| Crystal | Space group | Case | Functional | Remark | Volume [Å³ per atom] | experiment |
|---|---|---|---|---|---|---|
| CdZrN2 | P3m1 | - | DFT-HSE06 | - | 14 | - |
| Cd1 Pb2 S4 Sn1 | R-3m | - | DFT-r2SCAN | - | 24 | - |
| orthorhombic YAlO3 | - | biaxially strained by +2% in the (100) plane | DFT-r2SCAN | - | 10 | unstrained YAlO3 (P63/mmc): volume 12.34 Å³/atom (diffraction) |
| As3 La2 Pd4 Sb1 | P-4m2 | - | DFT-PBEsol | - | 20 | - |
| Co3 Fe2 Pt1 | P-3m1 | uniaxial [0001] strain of -1.2% | PET-OMat-S (machine-learned potential) | - | 12 | - |
| Al4 As5 In2 Sb1 | P3m1 | biaxially strained by -0.5% in the (0001) plane | DFT-r2SCAN | - | 26 | - |
| Co1 Mn1 Ni6 | Pmm2 | uniaxial [001] strain of +1.5% | DFT-PBEsol | - | 11 | - |
| Mo1 N3 V1 Zr1 | Imm2 | - | DFT-PBEsol | - | 10 | - |
| Cd1 Pb4 Se5 | I4/mmm | - | DFT-r2SCAN | - | 28 | - |
| C6H10O3 | P32 | at 4 GPa | rVV10 | - | 7 | C6H10O3 (P32) at ambient pressure: volume 8.81 Å³/atom (180 K, diffraction) |
| Cd1 Mg2 Te4 Zn1 | Pm | - | DFT-PBEsol | - | 32 | - |
| F7 P1 Pb1 | P-1 | - | rVV10 | - | 13 | - |
| CuAu-ordered CuInS2 | P-4m2 | - | DFT-PBEsol | - | 21 | CuInS2 (I-42d): volume 21.04 Å³/atom (diffraction) |
| Ge2 Ni4 Si2 Zr3 | Immm | - | PET-OMat-S (machine-learned potential) | - | 15 | - |
| In2Al2PAs3 | Cmm2 | +1.5% biaxial strain in the (001) plane | DFT-PBEsol | - | 25 | - |
| C16H16N2Se4 | P-1 | - | r2SCAN+D3(BJ) | - | 11 | - |
| GeSnO3 | R3m | - | DFT-HSE06 | doubtful: two programs disagree under PBEsol | 14 | - |
| Al2 C1 Ce2 Ru2 | C2/m | uniaxial [100] strain of -1% | DFT-PBEsol | - | 18 | - |
| C6H8Cl2N2Ni | P2/c | external pressure of 6 GPa | r2SCAN+rVV10 | - | 9 | - |
| Co1 Ge2 Ni1 Si2 | R3m | - | DFT-PBEsol | - | 14 | - |
| B2 Ca1 Te4 | I4/m | - | PET-OMAD-S (machine-learned potential) | - | 26 | - |
| Ba2 O3 V1 | C2/m | - | HISS | - | 16 | - |
| Cs1 F6 Ta1 | R-3m | - | PET-MAD-S 1.6 (machine-learned potential) | - | 19 | - |
| ZrTi5O8 | Cmmm | - | DFT-PBEsol | - | 10 | - |